DFT results

| Formula | Symmetry | Case | Functional | Average volume per atom [Å^3/atom] | experimental value |
|---|---|---|---|---|---|
| WNiB | Cmcm | - | optB88-vdW | 10.6 | - |
| palmierite-type Ba3Nb2O8 | R-3m | -2.4% biaxial strain in the (0001) plane | GGA-PBEsol | 16.5 | unstrained Ba3Nb2O8 (R-3m): volume 17.29 Å³/atom (diffraction) |
| Sr4ZnIn | P4/mmm | - | HSE12s | 40.4 | - |
| ordered CdSn0.5Si0.5As2 | I-42m | - | GGA-PBEsol | 25.7 | - |
| Sc4ZrO4 | I4/m | - | SevenNet-0 (machine-learned potential) | 13.2 | - |
| LiBSiS4 | I-4 | - | r2SCAN meta-GGA | 18.3 | - |
| ordered Mg0.2Cd0.8Se0.4Te0.6 | I-4m2 | - | HSE06 hybrid DFT | 32.1 | - |
| YInN2 | I41/amd | - | PET-OMAD-S (machine-learned potential) | 13.5 | - |